| formula | space group | case | experiment | method | remark | result |
|---|---|---|---|---|---|---|
| CrSi | P213 | - | formation enthalpy -0.325 eV/atom (298 K) | DFT-PBE | - | heat of formation -0.3 eV atom⁻¹ |
| PdSe | P42/mbc | - | a = 11.565, c = 6.998 Å | DFT (LDA) | - | cell length a 11.474 Å; unit-cell parameter c 6.934 Å |
| tetragonal BiOCl | - | based on the r²SCAN-rVV10 crystal structure | optical gap 3.36 eV (at an unstated temperature, by diffuse reflectance, on a powder of 21 nm crystallites) | DD-RSH-CAM with spin-orbit coupling | - | computed VBM–CBM gap 3.8 eV |
| Th3Si2 | P4/mbm | - | a = 7.84, c = 4.152 Å (x-ray diffraction) | r²SCAN+rVV10 | - | cell length a 7.831 Å; unit-cell parameter c 4.150 Å |
| tetragonal spinel LiZnNbO4 | P4322 | - | - | r²SCANh | of the electrons alone, at long wavelengths | optical index n 2.00; double refraction 0.0377 |
| LiGaO2 | Pna21 | - | - | BEEF-vdW | - | heat of formation -2.0 eV atom⁻¹ |
| KOH | P21/c | - | volume 14.04 Å³/atom (diffraction) | vdW-DF-cx | - | volume per atom 14 Å^3/atom |
| rutile NiF2 | P42/mnm | - | - | rev-vdW-DF2 | in its own antiferromagnetic order | magnetization M 0.0 Bohr magnetons per atom |
| Pb3Bi(PO4)3 | Cc | - | - | r²SCAN+D4 | - | volume per atom 15 Å^3/atom |
| 1T-PtS2 | - | - | - | DFT-HSE06 | it relaxed far from the starting structure | highest Γ-point phonon frequency including LO-TO splitting 350 cm-1 |
| K3SmAs2S8 | C2/c | - | volume 27.49 Å³/atom (220 K, diffraction) | DFT-r2SCAN | - | volume per atom 28 Å^3/atom |
| wurtzite CdSe | P63mc | - | electronic permittivity 5.8 (from reflectivity near 600 cm-1, infrared reflection) | revPBE | - | ε∞ 7.51 |
| millerite (NiS) | R3m | - | a = 9.62, c = 3.16 Å (millerite) | MS2 | - | cell length a 9.678 Å; unit-cell parameter c 3.159 Å |
| cubic Hf3N4 | I-43d | - | bulk modulus 227 GPa (powder, compression measurements) | RPBE | - | bulk elastic modulus 175 GPa |
| schafarzikite (FeSb2O4) | - | - | a = 8.618, c = 5.923 Å (schafarzikite, synthetic) | r²SCANh | - | cell length a 8.658 Å; unit-cell parameter c 5.876 Å |
| monteponite (CdO) | - | - | zone-centre LO phonon 527 cm⁻¹ (cubic) | HSE06+D3 | - | highest Γ-point phonon frequency including LO-TO splitting 490 cm-1; zone-centre longitudinal optic mode frequency 490 cm-1 |